When HNiOF in No. 160 (spins parallel) is calculated with hybrid DFT (HSE06), the maximum spin magnetic moment on a single atom is 1.737 μB. We ran r2SCAN+D3(BJ) on phenanthrene (C14H10) (at 6 GPa) and found that its V/N is 7.5 Å^3/atom. Experimentally, C14H10 (P21) at ambient pressure has a volume of 10.09 Å³/atom (diffraction).